DFT results

Within r2SCAN, a (100)-oriented surface of CuBaSi (P4/nmm) (thickness t = 6.2 Å) is found to have a nearest-neighbor distance averaged over all atoms of 2.636 angstrom, a film thickness t from the outermost nuclear positions of 5.166 angstrom and a shortest interatomic distance d_min of 2.402 angstrom.
A (112̄0)-oriented surface of SnLiRbCl₆ (P312) (thickness t = 6.5 Å) was studied in PBEsol, where its specific surface energy equals 0.08 J m-2.
CsKPdH2 (I4mm) was studied in HSE06, where its average volume per atom equals 25.4 Å^3/atom.
The (001) surface of Nb6Mo5Pt (Immm) (6.8 Å film) was studied in PET-OMat-S (machine-learned potential), where its specific surface energy equals 2.76 J m-2.
A B substitutional on Zn (site 2 of 3) in Zn₃S₂Se (P2₁) (substitution level 1/12) was studied in PBEsol (remark: doubtful), where its net magnetic moment of the simulation cell (spin only) equals 0.216 μ_B and its maximum local spin moment equals 0.036 μ_B.
Ti₂Zr₂HfN₅ (I4mm) was studied in PBEsol, where its elastic constant C33 equals 566.5 GPa, its elastic constant C44 equals 135.6 GPa, its Voigt-Reuss-Hill Poisson ratio ν_VRH equals 0.241, its polycrystalline longitudinal sound velocity equals 7.905 km s⁻¹, its transverse wave speed cT in a polycrystalline solid equals 4.616 km s⁻¹ and its elastic-constant Debye temperature TD equals 688.5 K.
A (100)-oriented surface of MnCaOS (Cmc2₁) (thickness t = 5.6 Å) was studied in r2SCAN (remark: not the ground state), where its ionisation energy equals 3.80 eV.
Al₃Cu₄ (R3̄) was studied in LDA (remark: doubtful: it includes the strain energy of another functional's geometry), where its heat of formation equals -0.21 eV per atom.
A (100) film of CaZn2Al2 (about 8 Å thick, with Si for the outermost Al) was studied in r2SCAN (remark: doubtful), where its density of electronic states g(E) within roughly 0.2 eV on either side of the Fermi level equals 0.314 states/eV per atom.
Within r2SCAN, a (0001)-oriented surface of Ni₃Pt₃Mo (P6₃/m) (thickness t = 8.6 Å) is found to have a work function Φ of 5.34 eV.
Within r2SCAN, a Sc substitutional on Zr in β-Mo₂ZrO₈ (substitution level 1/4) is found to have a unit-cell edge length a of 11.49 angstrom, a b-axis length of 7.904 angstrom, a cell parameter along the c axis of 7.505 angstrom, an average distance from the dopant site to its 8 nearest neighbors of 2.226 angstrom and a relative change in volume per atom of 0.032 %.
Within HISS, SiS (Cmc2₁) is found to have a calculated direct band gap of 1.215 eV.
orthorhombic InYO₃ was studied in PBEsol, where its calculated band gap equals 2.77 eV. In the lab, InYO3 (P63cm) shows a band gap of 3.8 eV (powder, diffuse reflectance edge).
A Ga substitutional on Al in Al₃Zr₅N (P6₃/mcm) (substitution level 1/12) was studied in r2SCAN, where its substitutional energy equals -0.49 eV.
A (110)-oriented surface of Zn₄Ni₅Ir (P4/mmm) (thickness t = 3.7 Å) was studied in r2SCAN, where its work function Φ equals 4.73 eV.
Within r²SCAN+D3(BJ)-ATM+SOC, Zn₂Ag₂Au₃ (C2/m) is found to have a density of electronic states g(E) within roughly 0.2 eV on either side of the Fermi level of 0.259 states/eV per atom.
Al₅Rh₂ (P6₃/mmc) was studied in PET-OMat-S (machine-learned potential), where its heat of formation equals -0.72 eV per atom.
F substituting for O (next to 2 Fe and 2 Ti) in FeTi2O5 (P-1) (1 in 20) was studied in AM05 (remark: doubtful: the moment doesn't fit the electron count, so bands are partly filled on this k-mesh), where its net magnetic moment of the simulation cell (spin only) equals 0.638 μ_B and its maximum local spin moment equals 3.566 μ_B.
Within r²SCAN-L, a Sb substitutional on Mo in Chevrel-phase Mo₃S₄ (substitution level 1/12) is found to have a calculated E_LUMO − E_HOMO of 0.000 eV.
A (100)-oriented surface of MgCs₂Cl₄ (I4/mmm) (thickness t = 7.6 Å) was studied in HSE06, where its calculated direct band gap equals 5.378 eV.
Within PBEsol, P substituting for O (site 1 of 2) in WV2O6 (P42/mnm) (1 in 24) (remark: doubtful) is found to have a substitutional energy of 6.25 eV.
Within r2SCAN, a neutral Al-on-Cu antisite (site 2 of 8) in Al₃Cu₈Ru (P3m1) (36-atom simulation cell) is found to have a density of electronic states g(E) within roughly 0.4 eV on either side of the Fermi level of 0.371 states/eV per atom.
A neutral In-on-As antisite (site 3 of 5) in Ga₄In₄P₃As₅ (P3m1) (48-atom simulation cell) was studied in r²SCAN+D3(BJ)-ATM (remark: doubtful), where its net magnetic moment of the simulation cell (spin only) equals 0.155 μ_B and its maximum local spin moment equals 0.015 μ_B.
chalcopyrite AlCuS₂ was studied in HSE06, where its calculated widest DOS gap near the Fermi level EF equals 3.180 eV and its calculated E_LUMO − E_HOMO equals 3.180 eV. In the lab, it shows a band gap of 3.5 eV (optical absorption and thermoreflectance).
Within PET-OMat-S (machine-learned potential), a Si substitutional on Ga in Ga₂TaSr₃O₉ (P3̄m1) (substitution level 1/4) is found to have a substitutional energy of -4.28 eV.
An Au substitutional on Rh in CoRhHfSc (F4̄3m) (substitution level 1/8) was studied in r2SCAN, where its unit-cell edge length a equals 6.436 angstrom, its average distance from the dopant site to its 8 nearest neighbors equals 2.846 angstrom and its relative change in volume per atom equals 1.240 %.
Sn₃Pd₄ScBa₂ (P4̄m2) was studied in r2SCAN, where its unit-cell edge length a equals 4.663 angstrom and its cell parameter along the c axis equals 11.21 angstrom.
The (10-11) surface of SrRu2O6 (P-31m) (10.2 Å film) was studied in HSE06 (remark: doubtful: it includes the strain energy of another functional's geometry), where its specific surface energy equals 0.18 J m-2.
Within HSE06, a (110)-oriented surface of Fe₂Sc₃Mg (P4/mmm) (thickness t = 8.8 Å) is found to have a work function Φ of 3.57 eV.
Hf substituting for Nb in LiNbO3 (Pm) (1 in 6) was studied in revM06, where its calculated E_LUMO − E_HOMO equals 4.375 eV, its net magnetic moment of the simulation cell (spin only) equals 1 μ_B and its maximum local spin moment equals 0.732 μ_B.
Within HSE06, Cd substituting for Zn in Y4PtZn2Al (R-3m) (1 in 8) is found to have a density of electronic states g(E) within roughly 0.4 eV on either side of the Fermi level of 0.436 states/eV per atom.
A (010)-oriented surface of CuYBaSe₃ (P2₁/m) (thickness t = 8.2 Å) was studied in HSE06, where its calculated band gap equals 2.62 eV.